GaBP₂ (P3m1), at 3 GPa | GW (G0W0@PBE) | calculated VBM–CBM gap: 0.9 eV
sodium monoxide (Fm-3m), -3% uniaxial strain along [001], other dimensions held | optB88-vdW | average electron effective mass: 0.34 m_0
NbTiCN (P3m1) | revPBE | enthalpy of formation: -0.7 eV atom⁻¹
Zr-Mo compound ZrMo₂ (Fd-3m), on the lattice of ZrZn2 | PBE | density of states within about 0.2 eV of the Fermi energy: 0.505 states/eV per atom
rock-salt titanium(III) nitride | optB88-vdW | density of states within about 0.2 eV of the Fermi energy: 0.433 states/eV per atom | mean Fermi velocity ⟨v_F⟩: 6.853 10⁵ m/s | polarization-averaged intraband plasma energy: 7.567 eV | ρ × λ (directional average): 6.064 10⁻¹⁶ Ω m²; vs observed: plasma energy = 7 eV
diamond-cubic germanium, at 1 GPa | LDA | volume: 22 Å3/atom; vs observed: Ge (Fd-3m) at ambient pressure: volume = 22.64 Å³/atom (298 K, diffraction)
InGaNAs (R3m) | LDA | density of states within about 0.2 eV of the Fermi energy: 0.270 states/eV per atom
Li-Zr compound Li₅Zr₂ (R-3m) | PET-OMat-S (machine-learned potential) | c44: 12.08 GPa | polycrystalline Poisson's ratio ν (Hill average): 0.298 | longitudinal sound velocity v_l (polycrystalline): 4.043 km/s | v_t (polycrystal): 2.167 km/s | Debye temperature Θ_D from the average sound velocity: 268.5 K
K (Im-3m), +1% uniaxial strain along [110] | LDA | density of states within about 0.2 eV of the Fermi energy: 0.663 states/eV per atom | mean Fermi velocity ⟨v_F⟩: 8.676 10⁵ m/s | polarization-averaged intraband plasma energy: 4.698 eV | ρ × λ (directional average): 19.18 10⁻¹⁶ Ω m² | strain energy E_s: 0.079 meV atom⁻¹ | uniaxial normal stress (compression negative): 0.062 GPa; vs observed: unstrained K (Im-3m): plasma energy = 3.84 eV (300 K, extrapolated from infrared, Drude fit from infrared)
ordered Mg₀.₅Zn₀.₅Se (Cm) | PET-OMAD-S (machine-learned potential) | bulk elastic modulus: 53 GPa
TaWN (P3m1), on the lattice of TaWC | PBEsol (remark: doubtful) | 300 K lattice-scattering resistivity in the basal plane: 50.41 uOhm cm | c-axis electron-phonon resistivity at 300 K: 34.03 uOhm cm | dimensionless electron–phonon coupling λ_el-ph: 1.928 | conduction-electron mean free path at 300 K: 1.662 nm
ordered AlP₀.₅As₀.₅ (R3m) | PET-OMAD-S (machine-learned potential) | bulk elastic modulus: 76 GPa